Be2MnO3 (space group Cc) by r²SCAN+U → largest atom-resolved magnetic moment 4.08 Bohr magnetons, saturation magnetization 0.00 T, energy gain of the FM state over the most stable alternative spin configuration -37 meV per magnetic atom
orthorhombic CsNaAuP (space group Cmcm) by PBE → calculated smallest valence-to-conduction band separation at the same k-point 0.72 eV
tetragonal Ba₂Pd₃O₄Cl₂ (space group I4/mmm) by HSE06 → calculated band gap Eg 0.29 eV
TlAl3Te5 (space group P21/m) by r²SCAN+rVV10 → net magnetic moment μ 0.00 μB per atom
rhombohedral Y₃MnNi₈ (space group R3̄m) by r2SCAN → spin polarization P of the electric current (P < 0 for minority spin) 21 %
hexagonal Rb₂ThF₆ (space group P6̄2m) by r2SCAN → density 5.49 g/cm³, E_coh 5.27 eV atom⁻¹
cubic ScHf₂ (space group Fd3̄m) by PBE → net magnetic moment μ 0.58 μB per atom
BaMg2F6 (space group Fm-3m) by r2SCAN → density 3.98 g/cm³, formation energy with respect to competing phases 33 meV atom⁻¹, E_coh 5.12 eV atom⁻¹
monoclinic Pt₇Ga₃ (space group C2/m) by PBE → density 17.02 g/cm³, formation energy with respect to competing phases 16 meV atom⁻¹, E_coh 5.14 eV atom⁻¹, DOS at EF 0.38 per eV per atom
hexagonal CsTaTe₃ (space group P6₃/mmc) by r2SCAN → cell volume per atom 37.4 A^3/atom
monoclinic Rb₂CuAuI₆ (space group C2/m) by r²SCAN+rVV10 → enthalpy of formation -0.77 eV atom⁻¹
ScUO4 (space group P21/c) by r2SCAN → net magnetic moment μ 0.00 μB per atom
monoclinic ThTe₃ (space group P2₁/m) by HSE06 → calculated band gap Eg 1.00 eV
rhombohedral Cs₃Au₃P₂ (space group R3̄m) by HSE06 → calculated smallest valence-to-conduction band separation at the same k-point 1.91 eV
hexagonal TaW₂N₂ (space group P6₃/mmc) by r2SCAN → cell volume per atom 11.6 A^3/atom
orthorhombic Cs₂Cu₂HfTe₄ (space group C222) by r²SCAN+rVV10 → net magnetic moment μ 0.00 μB per atom
Y3C6S2 (space group P-3m1) by r2SCAN → shear modulus 84 GPa, tensile modulus 208 GPa
trigonal Li₃PrAs₂ (space group P3̄m1) by r2SCAN (remark: 4f levels left out) → calculated band gap Eg 0.37 eV
orthorhombic Fe₂VAl (space group Cmmm) by r2SCAN → enthalpy of formation -0.20 eV atom⁻¹
triclinic LiMoSe₂ (space group P1̄) by r2SCAN → enthalpy of formation -0.91 eV atom⁻¹
Mg3VO4 (space group P2/c) by r2SCAN → net magnetic moment μ 0.00 μB per atom
rhombohedral FeVF₆ (space group R3̄), start: HSE06 by DFT (HSE06) → HSE06 band gap before the G0W0 quasiparticle correction 2.53 eV
Mg2RhB2 (space group Cmmm) by r2SCAN → cell volume per atom 11.8 A^3/atom
PbF4 (space group I4/mmm) by r²SCAN+rVV10 → calculated smallest valence-to-conduction band separation at the same k-point 2.85 eV
BaCr2Te4 (space group P21/m) by r2SCAN → cell volume per atom 32.8 A^3/atom
Sr2FeMoO6 (space group Fm-3m) by r2SCAN → cell volume per atom 12.3 A^3/atom; vs experimental value: Sr2FeMoO6 (I4/mmm): volume = 12.28 Å³/atom (diffraction)
cubic perovskite RbNiF₃, start: HSE06 by G0W0 from HSE06 → bandgap from single-shot GW on top of HSE06 8.87 eV, smallest same-spin direct gap from G0W0 on top of HSE06 8.89 eV, energy separation between spin-up and spin-down conduction band minima from one-shot GW on HSE06 0.00 eV, valence band edge spin splitting (HSE06+G0W0) 0.00 eV
rhombohedral Ir₃S₈ (space group R3̄) by r2SCAN → largest atom-resolved magnetic moment 0.22 Bohr magnetons, saturation magnetization 0.00 T, energy gain of the FM state over the most stable alternative spin configuration -17 meV per magnetic atom
NaCl-type WN by r2SCAN → enthalpy of formation 0.30 eV atom⁻¹; vs experimental value: WN (δ, WC-type, P-6m2): formation enthalpy = -24.5 kJ/mol, or -0.127 eV/atom (298 K)
monoclinic RbNdZnO₃ (space group C2/m) by r2SCAN → cell volume per atom 18.0 A^3/atom
triclinic SeOCl₂ (space group P1̄) by r²SCAN+D4 → cell volume per atom 25.4 A^3/atom
CuGe2P3 (space group Cc) by r2SCAN → density 4.37 g/cm³, formation energy with respect to competing phases -37 meV atom⁻¹, E_coh 3.78 eV atom⁻¹; vs experimental value: CuGe2P3 (phase not stated): density = 4.318 g/cm³